Computed values

Crystal; Symmetry; Case; Functional; Remark; top zone-centre optical mode [cm⁻¹]; experiment
α-alane (AlH3); -; (0001) biaxial strain, ε = -0.8%; PBE; without LO-TO splitting; 1979; -
rhombohedral Hf3Y2C4P; R3m; -; PET-MAD-S 1.6 (machine-learned potential); without LO-TO splitting; 604; -
tetragonal BiCdBaF; P4/nmm; ε_[001] = -2%, uniaxial; PET-MAD-S 1.6 (machine-learned potential); without LO-TO splitting; 213; -
trigonal In2Zn3S6; P3m1; -; PBE+D3(BJ); without LO-TO splitting; 386; -
rhombohedral Bi2Te3; R-3m; (0001) biaxial strain, ε = +0.8%; PBE+D3(BJ); without LO-TO splitting; 138; unstrained Bi2Te3 (R-3m): highest zone-centre phonon = 134 cm⁻¹ (single crystal, 298 K, A1g Raman mode, bulk, Raman spectroscopy)
tetragonal Hg4SSeTe2; P4/mmm; -; SevenNet-l3i5 (machine-learned potential); without LO-TO splitting; 160; -
hexagonal Al3In; P-6m2; -; PBEsol; without LO-TO splitting; 295; -
In2PAs; P-4m2; -; GFN1-xTB (tight binding); without LO-TO splitting; 327; -
theta-Al2O3; -; -; PET-OMAD-S (machine-learned potential); without LO-TO splitting; 811; Al2O3 (corundum, R-3c): highest zone-centre phonon = 751 cm⁻¹ (ceramic, Raman backscattering)
anti-Ruddlesden-Popper Ca4Sb2O; I4/mmm; -; PET-OMat-S (machine-learned potential); without LO-TO splitting; 324; -
Cs3BrI2; P4/mmm; +1% biaxial strain in the (001) plane; MACE-MPA-0 (machine-learned potential); without LO-TO splitting; 115; -
hexagonal AlTi; P-6m2; -; SevenNet-0 (machine-learned potential); without LO-TO splitting; 220; -
orthorhombic NiCo2Cu; Pmm2; -; PET-OMat-S (machine-learned potential); without LO-TO splitting; 284; -
orthorhombic AuCsSe; Cmcm; -; PBE; without LO-TO splitting; 225; -
C11b WSi2; -; -; PBEsol; without LO-TO splitting; 445; WSi2 (I4/mmm): highest zone-centre phonon = 450 cm⁻¹ (film, Raman scattering)
Pb2ZrTiO6; Cm; -; PBEsol; without LO-TO splitting; 715; -
trigonal AlInAsSb; P3m1; -; PET-OMat-S+D3(BJ) (machine-learned potential); without LO-TO splitting; 299; -
orthorhombic Al4TaTi; Imma; -; MACE-MPA-0 (machine-learned potential); without LO-TO splitting; 341; -
orthorhombic Ga4P3Sb; Amm2; lattice parameters set to Ga4P3As values; MACE-MPA-0 (machine-learned potential); without LO-TO splitting; 365; -
trigonal ZnHgSe2; P3m1; sheared by +4.5% between the [11-20] and [1-100] axes; MACE-MPA-0+D3(BJ) (machine-learned potential); without LO-TO splitting; 202; -
Ga3NPAs; Imm2; -; PET-OMAD-S (machine-learned potential); without LO-TO splitting; 453; -
trigonal Cd2SrAs2; P-3m1; -; r2SCAN; without LO-TO splitting; 165; -
trigonal Ge5Sn7; P3m1; -; r2SCAN; without LO-TO splitting; 264; -
orthorhombic Ru3CoHf2Si4; C222; -; PET-OMat-S (machine-learned potential); without LO-TO splitting; 503; -
tetragonal SnMg4Ge; P4/mmm; -; PBEsol; without LO-TO splitting; 304; -
2H delafossite InCuO2; -; -; r2SCAN; without LO-TO splitting; 724; InCuO2 (3-layer polytype, R-3m): highest zone-centre phonon = 678 cm⁻¹ (powder, Raman)
Zn2SSe; P3m1; -; PBEsol; without LO-TO splitting; 302; -
cubic SnInLi2; Fm-3m; at 4 GPa; PET-OMAD-S (machine-learned potential); without LO-TO splitting; 331; -
tetragonal GaInTe2; I4/mcm; -; CHGNet 0.3.0 (machine-learned potential); without LO-TO splitting; 157; -
monoclinic Cu2P2S7; C2/m; -; MACE-MPA-0 (machine-learned potential); "doubtful: it relaxed to a cell whose proportions differ from the given one's by over 8%; without LO-TO splitting"; 427; -
tetragonal FeLaSi; P4/nmm; -; SevenNet-0 (machine-learned potential); without LO-TO splitting; 389; -
trigonal MoRuN2; P3m1; -; PET-OMat-S (machine-learned potential); without LO-TO splitting; 624; -